Simulation summary

Au2GeBi2 in P-1 was studied in DFT-r2SCAN, where its formation energy equals 0.09 eV/atom.

Ba2In2Ge2As in C2/m was studied in DFT-r2SCAN, where its formation energy equals -0.60 eV/atom.

Within DFT-r2SCAN, BaAu3Al2 in Cmcm is found to have a formation energy of -0.72 eV/atom.

As4S4 in C2/c was studied in r²SCAN+rVV10, where its formation energy equals -0.16 eV/atom. When it is measured, the formation enthalpy is -31 kJ/mol for AsS (β, 298.15 K).

BaSr2CuF8 in P-1 was studied in r²SCAN+U, where its formation energy equals -3.59 eV/atom.

Within DFT-r2SCAN, FeAgZn2 in R-3m is found to have a formation energy of 0.05 eV/atom.

Within DFT-r2SCAN, TiW3B4 in Pmm2 is found to have a formation energy of -0.60 eV/atom.

Sc3AuSi3 in Pnma was studied in DFT-r2SCAN, where its formation energy equals -0.84 eV/atom.

Ce2OSBr2 in Pmc21 was studied in r²SCAN+rVV10, where its formation energy equals -2.69 eV/atom.

Within DFT-r2SCAN, KMg6(P3O10)(P2O7)2 in P21/m is found to have a formation energy of -2.74 eV/atom.

Sc2SnS in R-3m was studied in DFT-r2SCAN, where its formation energy equals -1.35 eV/atom.

Within r²SCAN+rVV10, NbMo2Te6 in C2/m is found to have a formation energy of -0.29 eV/atom.

Ca3Hf3WN8 in R-3m was studied in DFT-r2SCAN, where its formation energy equals -1.52 eV/atom.

Within DFT-r2SCAN, PtAl2 in Pnma is found to have a formation energy of -0.86 eV/atom. Experiment gives PtAl2 (Fm-3m) a formation enthalpy of -252 kJ/mol (quoted from the de Boer and Pretorius compilations).

Within r²SCAN+rVV10, K6CdTe4 in P63mc is found to have a formation energy of -1.15 eV/atom.

Cu2C2N3H2Cl2 in Imma was studied in DFT-r2SCAN, where its formation energy equals -0.20 eV/atom.